First-principles data

According to DFT-PBE, the (11-20) surface of AlGaO₃ [No. 161] (film thickness 9.8 Å) has a computed band-gap energy of 2.23 eV. When AlGaO3 (alloy, R-3c) is measured, the band gap is 6.45 eV (film, XPS energy-loss onset).
At the DFT-PBEsol level, the (111) surface of alpha-Cr (film thickness 4.1 Å) shows a computed band-gap energy of 0.00 eV. In experiments on bulk Cr (Im-3m), the band gap is 0 eV (a metal, no gap).